| crystal | space group | system | theory | remark | result | experiment |
|---|---|---|---|---|---|---|
| LaFe7O12 | Im-3, #204 | - | DFT-PBEsol | - | density of states within about 0.4 eV of the Fermi energy 0.871 states/eV per atom; spin polarization ratio near the Fermi energy -77.83 % | - |
| Ni2Co5Cu | Cmmm, #65 | - | DFT-PBEsol | - | net spin moment 1.16 μB per atom | - |
| β-GaN | - | +0.8% axial strain in the [110] direction | DFT (LDA) | - | mean atomic volume 11.5 Å³ per atom | unstrained GaN (P63mc): volume 11.52 Å³/atom (diffraction) |
| MgPb3S2SeTe | I4mm, #107 | - | revTPSS | doubtful: it includes the strain energy of another functional's geometry | formation energy per atom -0.64 eV/atom | - |
| InGa3N4 | Pmm2 | - | PET-OMat-S (machine-learned potential) | - | formation energy per atom -0.34 eV/atom | - |
| CsInBr3 | R-3, #148 | - | DFT-PBEsol | - | theoretical Eg (direct) 1.207 eV | - |
| Sc2VAsO8 | Amm2 | +0.75% biaxial strain in the (001) plane | DFT-PBEsol | - | mean atomic volume 13.0 Å³ per atom | - |
| TaAs2 | C2/m, #12 | - | DFT-r2SCAN | - | formation energy per atom -0.54 eV/atom | - |
| Ni2Se3 | R-3, #148 | under biaxial strain of -1.5% in the (0001) plane, other dimensions fixed | WC | - | theoretical band gap 0.00 eV | - |
| Pd6HfGe4 | P-6m2, #187 | constrained to the Ni6HfGe4 lattice | PET-OMat-S (machine-learned potential) | - | elastic modulus C44 110.7 GPa; Poisson's ratio from the Hill-averaged bulk and shear moduli 0.407; aggregate compressional wave velocity VP 6.181 km/s; vt (polycrystal) 2.443 km/s; Debye temperature (elastic) 347.9 K | - |
| ordered Cd0.8Zn0.2S | I-4m2, #119 | under biaxial strain of -2.4% in the (001) plane, other dimensions fixed | DFT-PBEsol | doubtful | extinction coefficient at 589 nm 0.254 | - |
| CsRb2CoO4 | I-4m2, #119 | - | DFT-PBEsol | - | direction-averaged hole mass mh (harmonic mean) 1.924 m0 | - |
| TiReFe4 | F-43m, #216 | - | DFT-r2SCAN | - | mass density 9.830 g/cm³; mean nearest-neighbor separation 2.526 Å; lattice parameter along the a axis 6.761 Å; Re-site bond length averaged over the 16 nearest neighbours 2.834 Å | - |
| AuCuIn2Sn4 | P3m1, #156 | - | DFT-PBEsol | - | mean atomic volume 24.1 Å³ per atom | - |
| V3Cr4 | R-3, #148 | - | BEEF-vdW | - | mean atomic volume 12.3 Å³ per atom | - |
| Ca2PdGa3Al4 | P-4m2, #115 | - | r2SCAN+rVV10 | - | mean atomic volume 19.3 Å³ per atom | - |
| Lu2SnO | P4/nmm | on the lattice of La2SnO | PBEsol+SOC | - | theoretical band gap 0.00 eV | - |
| YBO2Se | Cmc21 | +2.4% uniaxial strain along [010] | SG4 | - | theoretical band gap 2.39 eV | unstrained YBO2Se (Cmc21): band gap 3.45 eV (optical) |
| ScPtAu2 | P4/mmm, #123 | constrained to the ScPtPd2 lattice | AM05 | - | density of states within about 0.2 eV of the Fermi energy 0.807 states/eV per atom; Fermi-surface average of vF 2.949 10⁵ m/s | - |
| In4AlPAs4 | Cm | +1% biaxial strain in the (001) plane | SevenNet-l3i5+D3(BJ) (machine-learned potential) | - | elastic strain energy 1.499 meV per atom; half-trace of the in-plane stress tensor (compression negative) 0.893 GPa | - |
| In6GaAs7 | R3, #146 | - | SevenNet-l3i5+D3(BJ) (machine-learned potential) | without LO-TO splitting | highest Γ-point phonon frequency 221 cm-1 | - |
| pyrite-type PbO2 | Pa-3, #205 | - | AM05 | - | mean atomic volume 13.0 Å³ per atom | PbO2 (P42/mnm): volume 13.87 Å³/atom (diffraction) |
| ReF6 | R-3, #148 | at 4 gigapascals | PBEsol+SOC | - | net spin moment 0.13 μB per atom | - |
| In2Al2STe3 | P3m1, #156 | - | vdW-DF-cx | - | direction-averaged hole mass mh (harmonic mean) 0.213 m0 | - |